intermetallic Ta<sub>8</sub>In [I4/mmm] was studied in DFT-LDA, where its volume per atom equals 17.6 A^3/atom.
In the lab, C10H8N2S (P-1) at ambient pressure shows a volume of 10.49 Å³/atom (120 K, diffraction). C<sub>10</sub>H<sub>8</sub>N<sub>2</sub>S [P-1] (at 1.5 GPa) was studied in rVV10, where its volume per atom equals 9.3 A^3/atom.
Within DFT (PBEsol), Mg<sub>3</sub>S<sub>2</sub>Se [P6<sub>3</sub>mc] is found to have a volume per atom of 23.7 A^3/atom.
Within DFT-LDA, intermetallic ZrGa<sub>6</sub> [Fm-3m] is found to have a volume per atom of 17.8 A^3/atom.
PtZn2Ag2 [Cm] was studied in DFT (PBEsol) (remark: doubtful: it relaxed to a cell whose proportions differ from the given one's by over 8%), where its volume per atom equals 15.0 A^3/atom.
lutetium indium carbide (LuIn<sub>3</sub>C<sub>3</sub>) [P6<sub>3</sub>/mmc] was studied in DFT (PBEsol), where its volume per atom equals 15.7 A^3/atom.
InGa3BAs5 [R3m] (at 4 GPa) was studied in DFT (PBEsol), where its volume per atom equals 20.8 A^3/atom.
Experimentally, CO2 (Pa-3) has a volume of 14.82 Å³/atom (150 K, diffraction). carbon dioxide [P4<sub>2</sub>/mnm] was studied in rVV10 (remark: doubtful: two programs disagree under rVV10), where its volume per atom equals 14.0 A^3/atom.
Pb<sub>4</sub>SnSe<sub>2</sub>Te<sub>3</sub> [R-3m] was studied in PET-OMat-S (machine-learned potential), where its volume per atom equals 32.7 A^3/atom.
Measurements on unstrained SiSe2 (Ibam) find a volume of 28.25 Å³/atom (diffraction). silicon diselenide [P-3m1] (+1.5% biaxial strain in the (0001) plane) was studied in MACE-MPA-0+D3(BJ) (machine-learned potential), where its volume per atom equals 21.1 A^3/atom.
cobalt gallium germanide (Co<sub>2</sub>Ga<sub>2</sub>Ge) [P-3m1] was studied in N12, where its volume per atom equals 13.2 A^3/atom.
Within HSE06 hybrid DFT, Pb2Sc2O5 [P4/mmm] is found to have a volume per atom of 14.8 A^3/atom.
When unstrained Mn2B (I4/mcm) is measured, the volume is 9.29 Å³/atom (diffraction). Within r2SCAN meta-GGA, dimanganese boride [I4/mcm] (+3% uniaxial strain along [100]) is found to have a volume per atom of 8.7 A^3/atom.
SnBiS [C2/m] (at 1.5 GPa) was studied in r²SCAN+rVV10, where its volume per atom equals 28.9 A^3/atom.
As<sub>2</sub>SSe<sub>2</sub> [R-3m] (-1.2% uniaxial strain along [11-20]) was studied in rev-vdW-DF2, where its volume per atom equals 22.1 A^3/atom.
platinum pernitride [Pa-3] (+1.6% biaxial strain in the (001) plane) was studied in DFT-LDA, where its volume per atom equals 9.3 A^3/atom.
vanadium tungsten germanide (VW<sub>4</sub>Ge<sub>3</sub>) [I4/mcm] (-0.75% biaxial strain in the (001) plane) was studied in SevenNet-0 (machine-learned potential), where its volume per atom equals 15.0 A^3/atom.
Within DFT (PBEsol), strontium bismuth sulfide (SrBi<sub>2</sub>S<sub>4</sub>) [Cmcm] is found to have a volume per atom of 25.6 A^3/atom.
titanium vanadium telluride (TiV<sub>3</sub>Te<sub>8</sub>) [R-3m] (spins parallel) was studied in rVV10, where its volume per atom equals 27.5 A^3/atom.
Within SevenNet-l3i5 (machine-learned potential), infinite-layer SrCuO<sub>2</sub> [P4/mmm] is found to have a volume per atom of 13.6 A^3/atom.
Within DFT (PBEsol), intermetallic TaCu<sub>2</sub> [Fd-3m] is found to have a volume per atom of 13.3 A^3/atom.
Cd<sub>6</sub>S<sub>2</sub>SeTe<sub>3</sub> [Cm] (+2% biaxial strain in the (001) plane) was studied in r2SCAN meta-GGA, where its volume per atom equals 31.0 A^3/atom.
Within HSE06+D3, Ga<sub>6</sub>Al<sub>2</sub>Se<sub>5</sub>S<sub>3</sub> [P3m1] (at 3 GPa) is found to have a volume per atom of 21.9 A^3/atom.
Within optPBE-vdW, zirconium iridium copper silicide (Zr<sub>2</sub>Ir<sub>3</sub>CuSi<sub>4</sub>) [P-4m2] (+1% biaxial strain in the (001) plane) is found to have a volume per atom of 16.1 A^3/atom.